First-principles data

When Ba2LaTaO6 (Amm2) is calculated with PBE, the average volume per atom is 18 Å³/atom. We ran PBE on a 2D slab of ZrSnS<sub>4</sub> (in-plane uniaxial ε = +2%, ⊥ shortest lattice translation) and found that its ionisation energy is 6.6 eV. We ran r²SCAN on orthorhombic TaNb<sub>2</sub>C<sub>3</sub> (Immm) ([001] axis strained by -2.25%, remaining dimensions unchanged) and found that its mean density of states in a window of roughly ±0.2 eV centred on E<sub>F</sub> is 0.317 states/eV per atom, its E(ε) − E(0) is 11.33 meV per atom and its applied uniaxial stress (σ > 0 for tension) is -14.70 GPa. We ran HSE06@PBE on epsilon-In<sub>2</sub>S<sub>3</sub> (+1.5% (11-20) biaxial strain) and found that its computed E<sub>g</sub> (direct) is 1.505 eV. When unstrained In2S3 (β, tetragonal, spinel type, I41/amd) is measured, the smallest direct gap is 2.03 eV. When MnZn3 (Pm-3m) is calculated with LAK (remark: not the ground state; doubtful), the average volume per atom is 15 Å³/atom. In the lab, it shows a volume of 14.38 Å³/atom (diffraction). We ran WC on simple cubic Ge and found that its computed electronic band gap is 0.0 eV. We ran r²SCAN on tetragonal Sr<sub>2</sub>TiPbO<sub>6</sub> (P4/mmm) and found that its computed electronic band gap is 1.6 eV. We ran PBEsol+D3 on anti-K2NiF4-type Ba<sub>4</sub>As<sub>2</sub>O (+1.6% (100) biaxial strain) and found that its hole conductivity effective mass (directional harmonic mean) is 0.269 m_e, its E(ε) − E(0) is 5.078 meV per atom and its average in-plane normal stress (+ tensile, − compressive) is 1.533 GPa. We ran r²SCAN on orthorhombic AuCrSiO<sub>4</sub> (Pnma) and found that its largest single-site spin moment (m<sub>max</sub>) is 2.890 μB. When monoclinic Ga<sub>2</sub>AlSb<sub>3</sub> (Cm) is calculated with PBE, the density is 4.913 g/cm³, the mean distance to the closest neighbouring atom is 2.688 Å, the a is 7.607 Å, the unit cell dimension b is 13.18 Å, the c-axis length is 7.607 Å and the β angle of the conventional unit cell is 109.4 °. We ran r2SCAN+D3(BJ) on orthorhombic In<sub>3</sub>AlSb<sub>4</sub> (Pmm2) and found that its transverse wave speed c<sub>T</sub> in a polycrystalline solid is 2.169 km s⁻¹ and its Debye temperature from elastic constants is 224.4 K. We ran HSE06@PBE on monoclinic Zn3SSeTe (Cm, no. 8) (-2.4% uniaxial deformation along [010]) and found that its computed electronic band gap is 1.7 eV.